Computed values

According to r²SCAN, orthorhombic GaAlIn2NAs3 [Pmm2, No. 25] has a formation energy from the elements of -0.27 eV/atom. According to GGA-PBEsol, cubic Co4FeRu3 [Im-3m, No. 229] has a formation energy from the elements of 0.31 eV/atom. At the HSE06 level, orthorhombic Ga5N2P3 [Imm2, No. 44] shows a formation energy from the elements of -0.34 eV/atom. According to r²SCAN+D3(BJ)-ATM, LaAsO4 [I41/a] has a formation energy from the elements of -2.64 eV/atom. When LaAsO4 (P21/c) is measured, the formation enthalpy is -1556.9 kJ/mol (298 K). According to LDA, monoclinic YClBr2 [C2/m, No. 12] has a formation energy from the elements of -2.32 eV/atom. According to r²SCAN, GaAlP2 [Pmm2] has a formation energy from the elements of -0.63 eV/atom. According to LDA, orthorhombic Ga2NP [Pmc21, No. 26] (remark: doubtful: it includes the strain energy of another functional's geometry) has a formation energy from the elements of -0.38 eV/atom. At the GGA-PBEsol level, defect chalcopyrite ZnIn2Se4 shows a formation energy from the elements of -0.56 eV/atom. According to BEEF-vdW, orthorhombic Ba2Zn3Ga [Pmm2, No. 25] has a formation energy from the elements of -0.30 eV/atom. According to HSE06, trigonal BaTa2F6 [P-31m, No. 162] has a formation energy from the elements of -2.74 eV/atom. At the HSE06 level, hexagonal WNi3 [P63/mmc, No. 194] (remark: doubtful: it includes the strain energy of another functional's geometry) shows a formation energy from the elements of 0.14 eV/atom. At the GGA-PBEsol level, rhombohedral Mg2Zn2SSe3 [R3m, No. 160] shows a formation energy from the elements of -0.95 eV/atom. According to PET-OMat-S (machine-learned potential), rhombohedral SnZn3Se4 [R3m, No. 160] has a formation energy from the elements of -0.56 eV/atom. According to HSE06, LiCaCl3 [R3c] has a formation energy from the elements of -2.31 eV/atom. At the vdW-DF2 level, tetragonal Mg4GaSn [P4/mmm, No. 123] shows a formation energy from the elements of -0.13 eV/atom. At the SG4 level, cubic Ti3TaN [Pm-3m, No. 221] shows a formation energy from the elements of -0.78 eV/atom. At the GGA-PBEsol level, Ti2N [P-3m1] shows a formation energy from the elements of -1.41 eV/atom. Experimentally, Ti2N (P42/mnm) has a formation enthalpy of -397.4 kJ/mol (handbook value quoted as experimental). At the GGA-PBEsol level, tetragonal SrCuPtSn2 [I-4m2, No. 119] shows a formation energy from the elements of -0.52 eV/atom. According to PET-MAD-S 1.6 (machine-learned potential), orthorhombic RbLi2H3 [Immm, No. 71] has a formation energy from the elements of -0.36 eV/atom. At the PET-OMat-S (machine-learned potential) level, hexagonal Co6ZnGaSn4 [P6/mmm, No. 191] shows a formation energy from the elements of -0.04 eV/atom. According to GGA-PBEsol, orthorhombic AuSb2 [Pnnm, No. 58] has a formation energy from the elements of -0.06 eV/atom. As measured, AuSb2 (Pa-3) has a formation enthalpy of -4.65 kcal/mol (298 K). According to SevenNet-l3i5 (machine-learned potential), monoclinic PdB2O4 [C2/c, No. 15] has a formation energy from the elements of -1.70 eV/atom. At the GGA-PBEsol level, BaLaPt2Zn2 [P-3m1] shows a formation energy from the elements of -0.73 eV/atom. At the LDA level, tetragonal Ta2AuAl [I4/mmm, No. 139] shows a formation energy from the elements of -0.27 eV/atom.